{"compound": "monoclinic SnH2F2", "space_group": "No. 4", "system": "point defect In_Sn, sublattice concentration 1/6", "method": "rVV10", "ΔE_sub [eV]": 1.28}
{"compound": "SmNbO4", "space_group": "C2/c", "method": "PBEsol", "shortest interatomic distance [Å]": 1.855}
{"compound": "tetragonal SrLa2S2F4(100) slab", "space_group": "No. 139", "system": "8.0 Å thick", "method": "r²SCAN", "ionization potential (IP) [eV]": 5.11}
{"compound": "monoclinic In3Al4P6As", "space_group": "No. 8", "system": "neutral point defect Va_In (site 3 of 3), 42-atom simulation cell, with respect to the elemental phases", "method": "r²SCAN+D4", "remark": "doubtful", "energy of formation [eV]": 4.55}
{"compound": "CdO", "space_group": "P3m1", "system": "In substituting for Cd (site 2 of 6), 1 in 24", "method": "PBEsol", "remark": "doubtful", "ΔE_sub [eV]": -1.32}
{"compound": "orthorhombic molybdenum monoboride", "experiment": "a = 3.142, b = 8.496, c = 3.072 Å (on the paper's own axes), density 8.4 g/cm³ (β)", "method": "r²SCAN", "lattice constant a [Å]": 3.146, "b-axis lattice constant [Å]": 8.496, "lattice parameter c [Å]": 3.083, "ρ [g/cm³]": 8.607, "⟨dNN⟩ [Å]": 2.081, "shortest interatomic distance [Å]": 1.845}
{"compound": "baddeleyite-type TaNO", "system": "point defect Pt_Ta, sublattice concentration 1/8", "experiment": "undoped TaNO (P21/c): band gap 2.5 eV (approximate value)", "method": "HSE06", "calculated width of the largest electronic gap close to EF [eV]": 1.734, "calculated energy gap between occupied and unoccupied states [eV]": 1.734, "M_tot per cell [μB]": 1, "maximum local spin moment [μB]": 0.618}
{"compound": "hexagonal YIr5", "space_group": "No. 191", "method": "PBEsol", "heat of formation [eV atom⁻¹]": -0.22}
{"compound": "Sc3Ir2Cu", "space_group": "Cmmm", "system": "(100) surface, 9.1 Å film", "method": "PBEsol", "work function Φ [eV]": 3.71}
{"compound": "trigonal MnIr11Sn12", "space_group": "No. 162", "method": "r²SCAN", "lattice constant a [Å]": 6.972, "lattice parameter c [Å]": 11.18}
{"compound": "TiVSn", "space_group": "I4/mmm", "system": "(001) surface, 21.4 Å film", "method": "r²SCAN", "surface energy γ [J m-2]": 0.93}
{"compound": "orthorhombic Mg2CdZn2Se5(100) slab", "space_group": "No. 44", "system": "8.2 Å thick", "method": "LDA", "remark": "doubtful: it includes the strain energy of another functional's geometry", "surface energy γ [J m-2]": 0.55}